* titanium vanadium carbide (TiVC2) (R-3m): MACE-MPA-0 (machine-learned potential) E_f -0.7 eV atom⁻¹
* MgHfO3 (magnesium hafnate) (P4mm): HSE06 computed Eg^dir 4.011 eV
* kesterite-type copper zinc tin sulfide, uniaxially strained by -2.25% along [001]: PBEsol (remark: doubtful: the gap is so narrow that the bands may be crossed or inverted) computed E_gap 0.1 eV
* scandium gallium oxide (ScGaO3) (Pm-3m): revPBE E_f -1.5 eV atom⁻¹
* zirconium niobium oxide (ZrNbO4) (R-3m): MACE-MPA-0 (machine-learned potential) atomic volume 11 Å3/atom
* MgHo2Fe2 intermetallic (P4/mbm): PBE E_f 0.0 eV atom⁻¹
* wurtzite HgTe (P63mc), -1.5% biaxial strain in the (11-20) plane: PET-MAD-S 1.6+D3(BJ) (machine-learned potential) strain-induced change in total energy 2.572 meV atom⁻¹, average in-plane stress (tensile positive) -0.801 GPa
* Al2AsSb (P-4m2): PBE electron effective mass m* 0.11 m0
* In6PAs2Sb3 (Cm): PBE near-Fermi-level density of states (DOS, window half-width ≈ 0.4 eV) 0.427 states/eV per atom
* sodium lutetium hafnium oxide (NaLuHf2O6) (Pmm2): PBEsol density 8.094 g/cc, average nearest-neighbor distance ⟨dNN⟩ 2.068 Å, lattice parameter a 3.966 Å, lattice parameter b 8.090 Å, c-axis length 4.162 Å, average nearest-neighbor distance at the 20-coordinate Na site 3.220 Å
* MoIrCoNi intermetallic (Pmmm), +3% shear deformation between [100] and [001]: MACE-MPA-0 (machine-learned potential) strain-induced change in total energy 4.664 meV atom⁻¹, shear component of the stress tensor 3.876 GPa
* Sr2HfRuO6 (I4/m), +2.4% uniaxial strain along [100]: RPBE atomic volume 14 Å3/atom
* PbFCl-type BaFCl: PW91 atomic volume 24 Å3/atom [experimental value: volume = 23.56 Å³/atom (diffraction)]
* barium monoferrite (BaFe2S4): PBE+U computed Eg^dir 1.808 eV
* barium mercury oxide (BaHgO2) (R-3m), uniaxially strained by +2.4% along [1-100]: PBE atomic volume 25 Å3/atom [experimental value: unstrained BaHgO2 (P6322): volume = 20.59 Å³/atom (diffraction)]
* AgAu3O2 (R-3m), -1.5% biaxial strain in the (0001) plane: revPBE electron effective mass m* 0.95 m0
* sodium iron hafnium oxide (NaFeHf2O6) (Amm2): WC (remark: not the ground state) computed E_gap 0.4 eV
* hafnium zirconium titanium oxide (Hf2ZrTiO8) (Pmm2), under biaxial strain of +2% in the (001) plane, other dimensions fixed: PBE orientationally averaged effective hole mass (harmonic average) 2.886 m0, average in-plane stress (tensile positive) 4.821 GPa
* sodium lithium bromide (Na4LiBr5) (I4/mmm): r2SCAN E_f -1.9 eV atom⁻¹
* Ta2AsP (Imm2): vdW-DF-C09 near-Fermi-level density of states (DOS, window half-width ≈ 0.2 eV) 0.139 states/eV per atom
* Ge2SbInTe5 (P3m1): HSEsol computed E_gap 0.4 eV
* cubic perovskite potassium magnesium trifluoride: HSE06@PBE computed E_gap 9.2 eV
* aluminum lutetium oxide (AlLuO3) (P3m1): PBEsol atomic volume 11 Å3/atom
* GaSe (gallium(II) selenide), 2D sheet, -0.8% uniaxial strain along the shortest lattice vector: PET-MAD-S 1.6+D3(BJ) (machine-learned potential) strain-induced change in total energy 0.459 meV atom⁻¹, uniaxial stress (tension positive) -0.614 N/m
* ThCu2 intermetallic (P6/mmm): PBEsol near-Fermi-level density of states (DOS, window half-width ≈ 0.2 eV) 0.687 states/eV per atom, mean Fermi velocity ⟨vF⟩ 4.190 10⁵ m/s, G_VRH 37.53 GPa, modulus of elasticity (Hill average) 100.8 GPa, c11 178.2 GPa, c12 94.96 GPa
* LiPt intermetallic (P-6m2): PBEsol atomic volume 14 Å3/atom [experimental value: volume = 13.62 Å³/atom (diffraction)]
* Pt2GeSi (P4/mmm): PBEsol near-Fermi-level density of states (DOS, window half-width ≈ 0.2 eV) 0.496 states/eV per atom, mean Fermi velocity ⟨vF⟩ 6.510 10⁵ m/s
* In2GeHfO7 (Cm), -3% equibiaxial strain in (001): HSE06@PBE computed E_gap 4.3 eV
* GeAsSe, 2D sheet, uniaxially strained in-plane by +1%, normal to a shortest lattice vector: SevenNet-l3i5 (machine-learned potential) softest optical mode frequency at q = 0 (negative if unstable) 20.57 cm⁻¹
* NiFe intermetallic (Pm-3m): PBEsol atomic volume 11 Å3/atom [experimental value: NiFe (P4/mmm): volume = 11.49 Å³/atom (diffraction)]
* SbPbS2 (P6_3/mmc): r2SCAN+rVV10 near-Fermi-level density of states (DOS, window half-width ≈ 0.2 eV) 0.323 states/eV per atom
* MgZn3Se2Te2 (Pm): PBEsol computed E_gap 1.0 eV